DFT results

alpha-Sm by revPBE => mean atomic volume 35 A^3/atom [measured: volume = 33.12 Å³/atom (diffraction)]
garnet-type Co3Al2Si3O12 by LAK => mean atomic volume 10 A^3/atom [measured: volume = 9.41 Å³/atom (diffraction)]
rock salt CsH (Fm-3m) by LAK => mean atomic volume 32 A^3/atom [measured: volume = 32.40 Å³/atom (diffraction)]
L12 ZrRh3 (Pm-3m) by vdW-DF-cx => mean atomic volume 15 A^3/atom [measured: volume = 15.06 Å³/atom (diffraction)]